Within DFT-r2SCAN, Sc8ZrN6 [R-3] (at 1.5 GPa) is found to have a cell volume per atom of 14.1 Å^3/atom.
Within DFT-HSE06, CsAl5S8 [C2/m, no. 12] (remark: doubtful: it includes the strain energy of another functional's geometry) is found to have an E_f of -1.22 eV per atom.
Within DFT-r2SCAN, Zn6InO8 [Fm-3m, no. 225] is found to have a calculated density of 5.028 g/cm^3, a mean nearest-neighbour distance of 1.993 angstrom, a lattice parameter along the a axis of 9.432 angstrom and a Zn-site bond length averaged over the 4 nearest neighbours of 1.972 angstrom.
Within r2SCAN+D3(BJ), CB4Cl6O [R3m, no. 160] (under 0.5 GPa pressure) is found to have a cell volume per atom of 20.2 Å^3/atom. When CB4Cl6O (R3m) at ambient pressure is measured, the volume is 22.69 Å³/atom (292 K, diffraction).
AlWTiHf2N5 [Imm2, no. 44] (-1% strain applied along the [010] axis) was studied in HLE17, where its mean density of states in a window of roughly ±0.2 eV centred on EF equals 0.442 states/eV per atom.
AgAlSTe [C2, no. 5] (C2 ordering) was studied in DFT-PBEsol (remark: doubtful), where its direction-averaged hole mass mh (harmonic mean) equals 0.570 m_0.
CoTeBr [P3m1, no. 156] was studied in DFT-r2SCAN, where its electron effective mass equals 1.79 m_0.
Within DFT-PBEsol, In2AlPN4 [Pm, no. 6] (same cell size and shape as In2AlBN4) is found to have a mean density of states in a window of roughly ±0.2 eV centred on EF of 0.186 states/eV per atom.
TiNbSb [P4/nmm, no. 129] was studied in r2SCAN+SOC, where its cell volume per atom equals 18.7 Å^3/atom.
Within PET-OMat-S (machine-learned potential), Co5Al [P4/mmm] is found to have an E_f of -0.11 eV per atom.
Bi2Se3 [C2/m] (at 3 GPa) was studied in PBEsol+D3(BJ) (remark: doubtful: the gap is so narrow that the bands may be crossed or inverted), where its theoretical Eg^dir equals 0.119 eV. As measured, Bi2Se3 (tetradymite, R-3m) at ambient pressure has a band gap of 0.27 eV (298 K).
Within PET-OMat-S (machine-learned potential), Pb5Si4C3 [Pm, no. 6] is found to have a cell volume per atom of 24.1 Å^3/atom.
Within rMS-RPBEl, WNbTe4 [Cmm2, no. 35] is found to have a mean density of states in a window of roughly ±0.2 eV centred on EF of 0.552 states/eV per atom.
Within BEEF-vdW, Ru3Ag2Co7 [P3m1] is found to have a mean density of states in a window of roughly ±0.4 eV centred on EF of 1.006 states/eV per atom, a spin polarization ratio near the Fermi energy of -32.96 % and a maximum local spin moment of 1.689 μB.
Be8Ta3Ti [Fmmm] was studied in DFT-HSE06, where its cell volume per atom equals 11.3 Å^3/atom.
MgCu2SiSSe3 [P1, no. 1] (P1 ordering, 67% unlike pairs) was studied in DFT-HSE06, where its calculated density equals 4.343 g/cm^3 and its mean nearest-neighbour distance equals 2.286 angstrom.
Within DFT-HSE06, Au3CuIn2 [P3m1, no. 156] is found to have a theoretical energy band gap of 0.00 eV.
Within MACE-MPA-0 (machine-learned potential), TiSn3S8 [R-3m] (remark: without LO-TO splitting) is found to have a top zone-centre optical mode of 320 cm⁻¹.
PuIn2 [Fd-3m, no. 227] was studied in optB86b-vdW+SOC, where its magnetic moment equals 1.80 μ_B/atom.
C9H3F2NO2S [C2/c, no. 15] was studied in HSE06+D3(BJ), where its cell volume per atom equals 12.0 Å^3/atom.
Within DFT-r2SCAN, TcAgF6 [R-3, no. 148] is found to have an E_f of -1.96 eV per atom.
Within r2SCAN+rVV10, Mn7In2O6 [C2/m, no. 12] (remark: doubtful: it includes the strain energy of another functional's geometry) is found to have an E_f of -1.43 eV per atom.
Cd2Zn3STe4 [R3m, no. 160] was studied in DFT-HSE06, where its theoretical energy band gap equals 1.07 eV.
TiSn2NbTe8 [P3m1] was studied in r2SCAN+D3(BJ), where its elastic constant C33 equals 27.02 GPa, its elastic constant C44 equals 9.71 GPa and its Poisson's ratio νH in the Hill approximation equals 0.267.